| compound | space group | system | theory | remark | result | experiment |
|---|---|---|---|---|---|---|
| Hf5TiS6 | P-62m | - | r2SCAN meta-GGA | - | crystallographic density D_x 9.332 g/cm³; average nearest-neighbor distance 2.571 angstrom; lattice constant a 5.853 angstrom; c 6.794 angstrom; mean Ti–neighbor distance (6 nearest neighbors) 2.555 angstrom; mean Hf–neighbor distance (6 nearest neighbors) 2.593 angstrom | - |
| ordered In0.5Ga0.5N | P-4m2, no. 115 | - | MS2 | - | calculated E_gap 0.3 eV | In0.5Ga0.5N (alloy, wurtzite, P63mc): band gap 1.75 eV (film, 295 K, optical absorption) |
| ZrSc2Fe3Pt6 | C2/m, no. 12 | - | r2SCAN meta-GGA | - | mean Sc–neighbor distance (12 nearest neighbors) 2.794 angstrom; mean Zr–neighbor distance (12 nearest neighbors) 2.798 angstrom | - |
| Sr2CoO3 | Immm, no. 71 | - | r2SCAN meta-GGA | - | lowest Γ-point phonon frequency excluding acoustic modes (imaginary reported as negative) 125.1 cm^-1 | - |
| MnNi2O6 | P-31m, no. 162 | - | HSE06 hybrid DFT | - | total magnetic moment per atom 0.3 μB per atom | - |
| Cd4MnSe2Te3 | Imm2 | - | DFT (PBEsol) | not the ground state | max. atomic spin moment m_s 4.329 μ_B | - |
| TiAuIn2 | P4/mmm, no. 123 | -3.6% uniaxial strain along [001], other dimensions held | DFT (PBEsol) | without LO-TO splitting | highest-frequency Γ mode without LO–TO splitting 246 cm^-1 | - |
| TlAuI2 | C2/m, no. 12 | -0.5% uniaxial strain along [001] | SCAN+rVV10 | - | energy relative to the unstrained structure -0.183 meV per atom; σ (uniaxial, tension positive) 0.134 GPa | - |